{"formula": "AsSb3S3Te3", "sg": "Pm", "xc": "GW (G0W0@r2SCAN)", "calculated electronic band gap [eV]": 0.41}
{"formula": "V3B2", "sg": "P4/mbm", "case": "+1.6% (001) biaxial strain", "observed": "unstrained V3B2 (P4/mbm): band gap = 0 eV (metallic, no gap)", "xc": "vdW-DF-cx", "calculated electronic band gap [eV]": 0.00}
{"formula": "C10H8Br2Cl2N2Pt", "sg": "P-1", "case": "at 4 GPa", "xc": "SCAN+rVV10", "calculated electronic band gap [eV]": 1.63}
{"formula": "SnZnAu2S4", "sg": "I-42m", "xc": "r2SCANh", "calculated electronic band gap [eV]": 0.23}
{"formula": "Sc2H2IBr3", "sg": "P3m1", "xc": "HSE06+D3", "calculated electronic band gap [eV]": 3.08}
{"formula": "cubic antiperovskite SnBa3O", "case": "-3% (001) biaxial strain", "xc": "HSE06 hybrid DFT", "calculated electronic band gap [eV]": 0.00}
{"formula": "TeSe", "sg": "P1", "case": "uniaxially strained by -1% along [100]", "observed": "unstrained Se0.5Te0.5 (alloy, P3121): optical gap = 0.75 eV (approximate, nominal composition, optical absorption)", "xc": "revPBE0", "remark": "doubtful: the step to a band edge, which was taken from another method's bands, may not hold here", "calculated electronic band gap [eV]": 1.80}
{"formula": "HgZn2Cd2STe4", "sg": "P1", "case": "P1 order with 67% unlike pairs", "xc": "HSE06 hybrid DFT", "calculated electronic band gap [eV]": 1.44}
{"formula": "ramsdellite-type titania", "case": "+3% strain along the [010] axis, no transverse cell relaxation", "observed": "unstrained TiO2 (phase not stated): band gap = 3.05 eV (above 800 K)", "xc": "DD-r2SCANH", "calculated electronic band gap [eV]": 4.40}
{"formula": "TaMoAsP", "sg": "Imm2", "case": "-0.75% uniaxial strain along [100]", "xc": "r2SCAN+rVV10", "calculated electronic band gap [eV]": 0.00}
{"formula": "V5Ta4", "sg": "P-3m1", "case": "lattice fixed to that of Ta4Nb5", "xc": "HSE06 hybrid DFT", "calculated electronic band gap [eV]": 0.00}
{"formula": "Cs2O", "case": "sheet", "xc": "r2SCAN+rVV10", "calculated electronic band gap [eV]": 0.88}
{"formula": "Ta2PbO2F8", "sg": "P-1", "case": "lattice fixed to that of PbV2O2F8", "xc": "rev-vdW-DF2", "calculated electronic band gap [eV]": 4.21}
{"formula": "Ga3InP2Sb2", "sg": "Cmm2", "case": "Cmm2 atomic arrangement", "xc": "SCAN0", "calculated electronic band gap [eV]": 1.29}
{"formula": "Sn6SSeTe4", "sg": "Cm", "xc": "DFT (PBEsol)", "calculated electronic band gap [eV]": 0.00}
{"formula": "double perovskite BiNaCs2Br6", "xc": "r2SCAN meta-GGA", "calculated electronic band gap [eV]": 3.46}
{"formula": "InBiS3", "sg": "Cmc2_1", "observed": "InBiS3 (Pnma): band gap = 1.3 eV (film, 500 nm, optical absorption)", "xc": "N12-SX", "calculated electronic band gap [eV]": 2.43}
{"formula": "AuCo4Ta", "sg": "F-43m", "case": "magnetic ordering: ferromagnetic", "xc": "WC", "calculated electronic band gap [eV]": 0.00}
{"formula": "Nb3Co2NiSi3", "sg": "P3m1", "case": "+2% uniaxial strain along [0001]", "xc": "DFT (PBEsol)", "calculated electronic band gap [eV]": 0.00}
{"formula": "C7H5NO5", "sg": "P-1", "case": "+1.5% biaxial strain in (001), no Poisson relaxation", "xc": "r2SCANh", "calculated electronic band gap [eV]": 3.54}
{"formula": "SrSnZr2O6", "sg": "R3", "case": "at 8 GPa", "xc": "r2SCAN meta-GGA", "calculated electronic band gap [eV]": 3.03}
{"formula": "C6H8Cl6Cu2N4", "sg": "P-1", "case": "-2.4% biaxial strain in the (001) plane", "xc": "PBEsol+DMFT", "remark": "not the ground state", "calculated electronic band gap [eV]": 0.00}
{"formula": "BaAg2SiO3Se", "sg": "Cmm2", "xc": "revPBE0", "calculated electronic band gap [eV]": 2.12}
{"formula": "AlInCl6", "sg": "C2", "case": "uniaxially strained by +1.5% along [100]", "xc": "EV93", "calculated electronic band gap [eV]": 4.32}